First-principles data

PBE run on Ni3Al2Sb2(010) surface (Cm, monoclinic), slab thickness = 3.9 Å finished: surface energy = 1.11 J/m²
SCAN run on Hf3Ru3BiAsP (P-6) (remark: doubtful: it includes the strain energy of another functional's geometry) finished: energy of mixing from Hf3Ru3BiAs2 and Hf3Ru3BiP2 in the P3 structure = -19.69 meV/atom
PBEsol run on PtCuAsS2 (Cmc21), Ni substituting for Pt, 1 in 6 finished: lattice constant a = 3.728 Å, lattice constant b = 15.62 Å, lattice constant c = 5.805 Å, mean distance from the doped site to its 6 nearest neighbours = 2.352 Å, change in volume per atom = -1.405 %
WC run on AuIn2Sn2 (C2/m), (001) surface, 19.1 Å film finished: density of states within about 0.2 eV of the Fermi level = 0.487 states/eV per atom
HSE06 run on ordered In0.5Al0.5P (Pmn21, orthorhombic) finished: computed band gap = 2.28 eV [lab value: In0.5Al0.5P (alloy, F-43m): smallest direct gap = 2.69 eV (film, 5 K)]
MS2 run on BaCuTeF (P4/nmm, tetragonal) (remark: doubtful: it includes the strain energy of another functional's geometry) finished: formation energy = -1.91 eV per atom
HSE06@PBE run on ordered Ga0.5Al0.5N(11-20) surface (R3m, rhombohedral), slab thickness = 9.5 Å finished: computed smallest direct gap = 3.327 eV
MACE-MPA-0 (machine-learned potential) run on HfWTe8 (P422, tetragonal) finished: shear modulus (Hill average) = 23.40 GPa, Young's modulus (Hill average) = 57.75 GPa, elastic constant C11 = 74.59 GPa, elastic constant C12 = 25.48 GPa, elastic constant C13 = 10.97 GPa, elastic constant C33 = 81.78 GPa
PBE run on tetragonal zirconia, Cl on the O site, sublattice concentration 1/16 (remark: doubtful: it includes the strain energy of another functional's geometry) finished: substitution energy = 6.07 eV
PBEsol run on Nb2Mo3(100) surface (C2/m, monoclinic), slab thickness = 13.0 Å finished: work function = 4.10 eV
LDA run on zinc oxide (ZnO) finished: volume = 11.5 Å³ per atom [lab value: volume = 11.80 Å³/atom (diffraction)]
SevenNet-0 (machine-learned potential) run on LaH2F (P6/mmm, hexagonal), neutral La-site vacancy, 32-site supercell, all Δμ = 0 relative to the elemental phases finished: formation energy = 7.83 eV
PBEsol run on Al2PAs (P-4m2) finished: lattice constant a = 3.942 Å, lattice constant c = 5.572 Å
r2SCAN+rVV10 run on SnSSe (P63mc, hexagonal), sheet, 2 layers thick finished: computed smallest direct gap = 1.464 eV
PBEsol run on SnGe4Si(010) surface (Imm2, orthorhombic), film thickness: 8.2 Å, termination: H finished: distance between the film's outermost nuclei other than H = 6.194 Å, shortest distance between two atoms other than H = 2.428 Å
PBEsol run on iron monoantimonide (FeSb) (P63/mmc, hexagonal), (11-20) facet, slab thickness = 4.0 Å finished: computed band gap = 0.00 eV
HSE06@PBE run on β-magnesium chloride, at a (0001) biaxial strain of +1% finished: computed widest gap near the Fermi level = 6.571 eV, computed gap between filled and empty levels = 6.571 eV [lab value: unstrained MgCl2 (R-3m): band gap = 9.2 eV]
PBEsol run on Mg4InSb(11-20) surface (R-3m, rhombohedral), slab thickness = 4.8 Å finished: surface energy = 0.57 J/m²
r2SCAN run on AlCu(001) surface (Pmmn, orthorhombic), slab thickness = 20.7 Å finished: density of states within about 0.2 eV of the Fermi level = 0.293 states/eV per atom
PBEsol run on ordered Cs0.5Rb0.5CdBr3 (Fm-3m, cubic) finished: mean electron effective mass = 0.14 electron masses
PBEsol run on β-tin nitride(0001) surface (P63/m, hexagonal), slab thickness = 8.6 Å finished: electron affinity = 5.75 eV
HSE06@PBE run on Li3AlGa2S3Se3 (Cm), (010) surface, 16.5 Å film finished: ionization potential = 6.02 eV
SCAN run on beta-Pd2As, Ge on the As site (site 1 of 2), 11.1% Ge-doped finished: density of states within about 0.4 eV of the Fermi level = 0.472 states/eV per atom
PBE run on In2BPSb2(11-20) surface (P3m1, trigonal), slab thickness = 8.4 Å finished: electron affinity = 4.23 eV
EAM (force field) run on copper (Cu), (001) facet, slab thickness = 10.7 Å finished: surface energy = 1.29 J/m² [lab value: Cu (Fm-3m): mean surface energy = 1.78 J/m²]
PBE+D3(BJ) run on Al2Se2ClBr (Pmm2), under -1.2% of biaxial strain in the (001) plane (on the ordered crystal's own axes) finished: lattice constant a = 3.487 Å, lattice constant b = 5.110 Å, lattice constant c = 7.465 Å
PBEsol run on Ta2MoCo(110) surface (Fm-3m, cubic), slab thickness = 4.4 Å finished: mean distance to the nearest neighbour = 2.495 Å, distance between the film's outermost nuclei = 2.166 Å, shortest distance between two atoms = 2.469 Å
PW91 run on titanium cobalt antimonide (TiCoSb) (R3m, rhombohedral), neutral Co antisite on the Sb site, -2% biaxial strain in the (111) plane of the ordered structure, 24-atom supercell, referenced to the pure elements (remark: doubtful: it includes the strain energy of another functional's geometry) finished: formation energy = 3.22 eV
rev-vdW-DF2 run on HfSeTe (P3m1) finished: volume = 28.1 Å³ per atom
PBEsol run on MgNi2O3(10-10) surface (P-3m1, trigonal), slab thickness = 10.3 Å (remark: doubtful) finished: surface energy = 1.52 J/m²
MS2 run on hexagonal titanium diboride, neutral B-site vacancy, 24-atom host supercell, B-rich regime (remark: doubtful: it includes the strain energy of another functional's geometry) finished: formation energy = 3.75 eV
PBE0@PBE run on ordered BiSbSe1.5S1.5 (Cm, monoclinic), sheet, 2 layers thick finished: computed band gap = 1.21 eV